DFT-HSE06 run on Sn3PtS6Se2 in C2/m finished: computed lowest direct bandgap = 1.821 eV
DFT-r2SCAN run on Cs2ThI6 in Fm-3m finished: computed lowest direct bandgap = 3.503 eV
DSH run on C13H11Br2N2Sb in Cm, no. 8, ε_biax = +1.6% in the (001) plane finished: computed lowest direct bandgap = 4.503 eV
HSEsol run on half-Heusler BiNiY in F-43m, no. 216, +2% (001) biaxial strain, out-of-plane dimension fixed finished: computed lowest direct bandgap = 0.755 eV
DFT-HSE06 run on wurtzite zinc telluride, -2.4% (10-10) biaxial strain, out-of-plane dimension fixed finished: computed lowest direct bandgap = 2.334 eV, hole effective mass (harmonic mean over directions) = 0.313 m_e, strain energy = 13.18 meV/atom, avg. in-plane stress (+ = tension) = -3.052 GPa [experimental value: ZnTe (P63mc): band gap = 2.3 eV (nanostructure, micro-photoluminescence of single nanowires at room temperature); unstrained ZnTe (phase not stated): hole mass = 0.6 m_e (directional geometric average mass)]
DFT-HSE06 run on O6Sc2SnZn in R3, no. 146, lattice parameters set to ZnIn2SnO6 values finished: computed lowest direct bandgap = 4.663 eV, median optical excitation energy = 9.968 eV
HLE16 run on CuO3P in P42/mnm, no. 136 finished: computed lowest direct bandgap = 2.406 eV
rVV10 run on C18H12N4 in P-1, no. 2, under 0.5 GPa pressure finished: computed lowest direct bandgap = 1.373 eV
DFT (LDA) run on InMn2O6Ta in R3, no. 146 finished: computed lowest direct bandgap = 1.234 eV
HSE06+D3 run on O1-nickel dioxide in P-3m1, no. 164 finished: computed lowest direct bandgap = 2.841 eV
PBE0-1/3 run on Ir8S7Te5 in P1, no. 1, ε_biax = -1.2% in the (001) plane finished: computed lowest direct bandgap = 1.706 eV, median optical excitation energy = 4.684 eV
RS-DDH run on Br2ISc in C2/m, no. 12, ε_biax = -1.2% in the (001) plane finished: computed lowest direct bandgap = 4.404 eV
HSE06+D3(BJ) run on C2H8N4O3 in P21/c finished: computed lowest direct bandgap = 7.089 eV
DFT-HSE06 run on AlAs3BGa in Cm, no. 8 finished: computed lowest direct bandgap = 1.690 eV, hole effective mass (harmonic mean over directions) = 0.204 m_e, isotropic shear modulus μ (Hill approximation) = 60.78 GPa, Young's modulus (Voigt–Reuss–Hill average) = 148.7 GPa, Poisson's ratio ν_H in the Hill approximation = 0.223, H_V (empirical estimate) = 9.177 GPa
HSEsol run on ε-iron monosilicide, ε_biax = -1.5% in the (110) plane finished: computed lowest direct bandgap = 1.430 eV, median optical excitation energy = 3.733 eV [experimental value: unstrained FeSi (cubic FeSi (B20), P213): smallest direct gap = 0.07 eV (single crystal, 7 K, spectroscopic ellipsometry)]
rVV10 run on C22F14 (perfluoropentacene) in P21/c, no. 14, -3% (010) biaxial strain, out-of-plane dimension fixed finished: computed lowest direct bandgap = 0.383 eV [experimental value: C22F14 (P21/c): optical gap = 1.78 eV (film, spectroscopic ellipsometry)]
DFT-HSE06 run on P2RbTlZn2 in P-3m1, no. 164 finished: computed lowest direct bandgap = 1.660 eV
HSE06+D3 run on Kr (krypton) in Fm-3m, no. 225, under 4.5 GPa pressure finished: computed lowest direct bandgap = 9.061 eV [experimental value: Kr (solid, Fm-3m) at ambient pressure: band gap = 11.7 eV]
DFT-r2SCAN run on argyrodite ClLi6PS5 finished: computed lowest direct bandgap = 2.666 eV [experimental value: band gap = 3.88 eV (powder, UV-vis diffuse reflectance)]
v2-sregTM run on PbSb2Sr2 in Cmc21, no. 36 finished: computed lowest direct bandgap = 0.695 eV
r2SCAN+D3(BJ)-ATM run on C7H8Cl2O4 in C2, no. 5, under 2 GPa pressure finished: computed lowest direct bandgap = 3.983 eV
DFT-HSE06 run on Br4Cl2In2Pd in I4/mmm, no. 139 finished: computed lowest direct bandgap = 1.049 eV
GW (G0W0 from r2SCAN) run on AlCl3 in P21/c, at 8 GPa finished: computed lowest direct bandgap = 6.755 eV
revPBE0 run on Ba4SSe3 in R-3m, no. 166 finished: computed lowest direct bandgap = 3.888 eV
HSE06+D3 run on C10H6Se2 in P-1, no. 2, ε_biax = +2% in the (001) plane finished: computed lowest direct bandgap = 3.266 eV
PBEsol0 run on CaCoF5 in C2/m, no. 12 finished: computed lowest direct bandgap = 5.131 eV, highest spin magnetic moment among all atomic sites = 3.295 μ_B
DFT-HSE06 run on Cu2O4Sr in I41/a, no. 88, [110], [001] shear strain component = +3.6% finished: computed lowest direct bandgap = 2.235 eV
DFT (LDA) run on WO3 in Pm-3m, at 10 GPa finished: computed lowest direct bandgap = 1.654 eV [experimental value: WO3 (P21/c) at ambient pressure: smallest direct gap = 3.5 eV (direct optical gap, photoelectrochemical)]
revTPSS run on ZrO2 (zirconium oxide) in Pnma, no. 62, lattice parameters set to TiO2 values finished: computed lowest direct bandgap = 4.900 eV [experimental value: unstrained ZrO2 (monoclinic, P21/c): smallest direct gap = 5.3 eV (electron energy loss spectroscopy)]
revPBE0 run on Li2S2Sr in I41/amd, no. 141 finished: computed lowest direct bandgap = 4.799 eV
r2SCANh run on BrCN in Pmmn, no. 59 finished: computed lowest direct bandgap = 6.359 eV
SCAN run on HfSn2S6, sheet finished: computed lowest direct bandgap = 1.837 eV